| Compound | Symmetry | lab value | Functional | Volume [Å3/atom] |
|---|---|---|---|---|
| Rb<sub>2</sub>PdF<sub>3</sub>Cl | Amm2 | - | r2SCAN meta-GGA | 22.4 |
| AgGaTe<sub>2</sub> | R-3m | AgGaTe2 (I-42d): volume = 29.51 Å³/atom (diffraction) | r2SCAN meta-GGA | 24.8 |
| AlBP<sub>2</sub> | P3m1 | - | rev-vdW-DF2 | 16.1 |
| ordered Ga<sub>0.4</sub>Al<sub>0.6</sub>As | Cm | - | PET-OMat-S (machine-learned potential) | 23.6 |